Calculated properties

Calculations on KSe4SnV (space group Pm) with HSE06 yield a theoretical Eg (direct) of 1.37 eV and a theoretical fundamental gap including spin–orbit effects of 1.18 eV.
Calculations on AgLaO8S2 (space group P-3m1) with HSE06 yield a theoretical Eg (direct) of 5.73 eV, a theoretical fundamental gap including spin–orbit effects of 5.54 eV and a theoretical min. direct gap (incl. SOC) of 5.63 eV.
Calculations on ClCuDyO6Te2 (space group P2_1/c) with r2SCAN (remark: 4f levels left out) yield a theoretical Eg (direct) of 1.92 eV.
Calculations on Cl6In2TlV (space group P2_1/c) with r2SCAN+U+rVV10 yield a theoretical Eg (direct) of 0.87 eV and a theoretical fundamental gap including spin–orbit effects of 0.81 eV.
With HSE06, we obtain for rubidium germanium trichloride (space group P2_1/m) a theoretical Eg (direct) of 4.63 eV and a theoretical fundamental gap including spin–orbit effects of 4.61 eV. As measured, RbGeCl3 (P21/m) has an optical gap of 3.9 eV (powder, UV-visible absorption edge).
Calculations on Ba4WN4Cl2 (space group P21/m) with HSE06 yield a theoretical Eg (direct) of 3.34 eV, a theoretical fundamental gap including spin–orbit effects of 3.31 eV and a theoretical min. direct gap (incl. SOC) of 3.33 eV.
With HSE06, we obtain for C2H6N6O2 (space group Cc) a theoretical Eg (direct) of 4.13 eV and a theoretical fundamental gap including spin–orbit effects of 4.09 eV.
With HSE06, we obtain for Ba2Bi2Se5 (space group P-3m1) a theoretical Eg (direct) of 1.06 eV, a theoretical fundamental gap including spin–orbit effects of 0.46 eV and a theoretical min. direct gap (incl. SOC) of 0.46 eV.
Calculations on Ba4GeBr4 (space group C2/m) with r2SCAN+rVV10 yield a theoretical Eg (direct) of 0.75 eV.
Calculations on C7H14MnO12 (space group P-1) with r2SCAN+U+rVV10 yield a theoretical Eg (direct) of 2.01 eV.
Calculations on AlGd3MnS7 (space group P6_3) with r2SCAN yield a theoretical Eg (direct) of 1.79 eV.
With HSE06, we obtain for Co3F8Rb2 (space group C2/m) a theoretical Eg (direct) of 4.91 eV.
With HSE06, we obtain for C2MgO6Rb2 (space group R-3m) a theoretical Eg (direct) of 6.31 eV and a theoretical fundamental gap including spin–orbit effects of 6.31 eV.
Calculations on Li2Na2P2S6 (space group C2/m) with HSE06 yield a theoretical Eg (direct) of 4.07 eV and a theoretical fundamental gap including spin–orbit effects of 3.68 eV.
With r2SCAN, we obtain for AsF6NaRb2 (space group Fm-3m) a theoretical Eg (direct) of 5.11 eV.
With GW (G₀W₀@r2SCAN), we obtain for Sr2V3O8 (space group C2/m) a theoretical Eg (direct) of 1.70 eV, a theoretical fundamental gap including spin–orbit effects of 1.61 eV, an energy separation between the spin-up and spin-down valence band maxima of 2.51 eV, an energy separation between the spin-up and spin-down conduction band minima of 0.59 eV, a spectral weight of the quasiparticle peak at the VBM of 0.66 and a Z(CBM) of 0.68.